compound	space group	case	theory	remark	result	measured
carbon–germanium defect pair in the Al₄Ga₃₂N₃₆ lattice	-	-	VASP (PBE+U)	-	trap energy measured from the top of the valence band 0.2993 eV; hole capture barrier ΔEb 0.00131 eV; T_peak (DLTS) 138 K; EPL 2.86 eV	-
Hf₂TaSe₂S₄	R-3m	-	r2SCAN	-	net spin moment 0.09 μ_B/atom	-
NbSe₂Br₂	P-1	-	HSE06+D3	-	volume 24.5 Å³/atom	volume 26.08 Å³/atom (293 K, diffraction)
cadmium pyroarsenate	Fd-3m	-	r2SCAN	-	volume 10.6 Å³/atom	Cd2As2O7 (C2/m): volume 13.55 Å³/atom (293 K, diffraction)
LuSBr	Pmmn	(001) facet	r²SCAN+D4	-	ionization potential 7.07 eV	-
KTmS2	R-3m	-	r2SCAN	-	crystal density 4.52 g/cm^3; energy relative to competing phases -213 meV per atom	-
aluminum-doped germanium grown at 700 °C with a dopant concentration of 10^20.02 cm⁻³	-	-	HSE (25% exact exchange in Si, 33% in Ge) defect energies with mass action	an upper limit	compensating charge density (log10 of the value in cm⁻³) 12	-
cesium zinc trifluoride	P6₃/mmc	ion: Zn, by: vacancy, directions: 1	r²SCAN (on a learned potential's structures, which DFT didn't relax again where its forces were small, with any size correction from that potential's own relaxations)	-	zinc vacancy migration energy 0.65 eV	-
Cu₃I₂Br	Imm2	-	HSE06	-	calculated band gap 2.45 eV	-
YCo₂Al₂C	P4/mmm	-	r2SCAN	-	volume 13.7 Å³/atom	-
CaYCuI₆	P312	-	r²SCAN+rVV10	-	net spin moment 0.00 μ_B/atom	-
BaTaO₃	Pm-3m	-	r2SCAN	-	volume 13.7 Å³/atom	-
yttrium oxytungstate	I-42m	-	r2SCAN	-	crystal density 6.51 g/cm^3; energy of cohesion 6.98 eV atom⁻¹	Y2WO6 (P21/m): density 6630 kg/m³, or 6.63 g/cm³
InSn2Te4	R-3m	-	r²SCAN+rVV10	-	net spin moment 0.00 μ_B/atom	-
UOsB₄	Cmmm	-	r2SCAN	-	net spin moment 0.00 μ_B/atom	-
Cs2IBr	Fm-3m	-	r²SCAN+rVV10	-	enthalpy of formation -1.91 eV atom⁻¹	-
ThGeSi	I-4m2	no spin	r²SCAN+rVV10	-	enthalpy of formation -0.58 eV atom⁻¹	-
Cu₃Br₂Cl	Imm2	-	HSE06	-	calculated smallest direct gap 2.29 eV	-
Pb₃GeO₅	P2₁	-	r2SCAN	-	net spin moment 0.00 μ_B/atom	-
Mg₂Zn₅Ge₄TeO₁₈	P3	-	G0W0 from r²SCAN (with r²SCAN's spin-orbit coupling added)	-	calculated minimum direct band gap (G0W0+SOC) 5.02 eV; calculated ΔEg (direct minus fundamental, SOC-corrected G0W0) 0.12 eV	-
Cu(0.11% Zr) with Σ5(310) grain boundaries and 200 nm grain size	-	-	PBE activation and segregation energies in a Korhonen-type stress, solute and void model	-	log₁₀(tf/h) 6.40	-
gallium-doped germanium grown at 800 °C with a dopant concentration of 10^19.92 cm⁻³	-	-	VASP (PBEsol)	in holes, at the solubility limit	log10 of the maximum achievable doping in cm⁻³ 20.90	-
CsY₂Te₃	P6₃/mmc	-	PBE	-	net spin moment 0.00 μ_B/atom	-
⅔ CN + ⅓ I on the Si face of 3C-SiC(111) at −2% strain	-	-	PBEsol	counted from the hydrogen-terminated face	additional surface stress -6.73 N/m	-
Si: silicon with 1 Pd and 2 H added, and 1 Si removed, in charge state −1, structure 1cf9ac	-	-	our DFT code (PBEsol)	-	net change in energy since the start -0.65 eV	-
Ti₂NbMoCu₂	P4mm	(001) facet	learned potential, on a structure that it relaxed and DFT didn't	-	MLIP adsorption energy of H (MLIP-relaxed structure, no DFT relaxation) -0.75 eV; ML-potential ΔE_ads(CH₃) on the ML-relaxed, not DFT-relaxed, structure 0.21 eV; E_ads(H) − E_ads(CH₃) (ML potential energies and geometry, not DFT-relaxed) -0.95 eV	-
Lu₂Os	I4/mcm	-	PBE	-	crystal density 13.07 g/cm^3; energy relative to competing phases 14 meV per atom; energy of cohesion 5.87 eV atom⁻¹; DOS at EF 0.59 per eV per atom	-
Mo4ReP5	Amm2	-	r2SCAN	-	calculated band gap 0.00 eV	-
LiYF4	I41/a	-	an optimally tuned hybrid with spin-orbit coupling	-	calculated band gap 13.52 eV	band gap 10.5 eV
YZrTe	P4/nmm	-	PBE	-	volume 25.1 Å³/atom	-
cesium tetrachlorocadmate	I4/mmm	-	LDA	-	net spin moment 0.00 μ_B/atom	-
LaLu₂Cu₄	Immm	-	r2SCAN	-	net spin moment 0.00 μ_B/atom	-